* orthorhombic TaW2CN2 (Amm2): PET-OMat-S (machine-learned potential) K0 355 GPa
* tetragonal Sr2InPO6 (P4/mmm): MACE-MPA-0 (machine-learned potential) K0 120 GPa
* trigonal Rb4RhAuC4 (P-3m1): MACE-MPA-0 (machine-learned potential) K0 35 GPa
* monoclinic ordered NiGe0.25Si0.75 (Pm): SevenNet-0 (machine-learned potential) K0 157 GPa
* orthorhombic Mn2CoNi (Pmmm): MEAM (force field) K0 173 GPa
* Sn (Pm-3m): GGA-PBE K0 47 GPa [expt.: Sn (I41/amd): bulk modulus 53 GPa]
* orthorhombic ordered Ta0.25Nb0.75W (Cmmm): PET-MAD-S 1.6 (machine-learned potential) K0 165 GPa
* cubic zirconium silicate (F-43m): SevenNet-0 (machine-learned potential) K0 107 GPa [expt.: ZrSiO4 (zircon, I41/amd): bulk modulus 227.9 GPa (single crystal, 298 K, adiabatic, nonmetamict)]
* rhombohedral Cs2Zn3ZrF12 (R-3m): PET-OMat-S (machine-learned potential) K0 38 GPa
* tetragonal In2GaP3 (I-4m2), on the lattice of In2GaAs3: PET-OMat-S+D3(BJ) (machine-learned potential) (remark: doubtful: a control may not isolate what it is meant to, or may not be quite as described) K0 37 GPa
* trigonal Nb4CN3 (P3m1), P3m1 order with 25% unlike pairs: PET-OMat-S (machine-learned potential) K0 282 GPa
* Al2PAs (R3m): PBE+D3(BJ) K0 79 GPa
* rocksalt cadmium sulphide (Fm-3m): LAK K0 72 GPa [expt.: CdS (P63mc): bulk modulus 62 GPa]
* hexagonal molybdenum phosphide (P-6m2): GGA-PBE K0 220 GPa [expt.: bulk modulus 213 GPa (WC-type hexagonal, powder, 300 K, high-pressure synchrotron XRD)]
* monoclinic PtNi3Ge4 (Pm): PET-OMat-S (machine-learned potential) K0 132 GPa
* tetragonal ordered HgS0.6Se0.4 (I-4m2): GGA-PBEsol K0 57 GPa
* MgZn4O5 (C2/m): MACE-MPA-0+D3(BJ) (machine-learned potential) K0 185 GPa
* trigonal Co9Al2Ge (P-3m1): SevenNet-l3i5 (machine-learned potential) K0 158 GPa
* cubic Sr2HfGeO6 (Fm-3m): MACE-MPA-0 (machine-learned potential) K0 165 GPa
* trigonal ordered Ta0.5Nb0.5C (P-3m1): GGA-PBEsol K0 302 GPa
* tetragonal Fe2PtNi (I4/mmm): EAM (force field) K0 173 GPa
* rhombohedral YTlO3 (R32): SevenNet-0 (machine-learned potential) K0 118 GPa
* BaPd5 (P6/mmm): MACE-MPA-0 (machine-learned potential) K0 85 GPa
* tetragonal RuCo2PtSi8 (P4/mmm): SevenNet-l3i5 (machine-learned potential) (remark: doubtful: it relaxed to a cell whose proportions differ from the given one's by over 8%) K0 165 GPa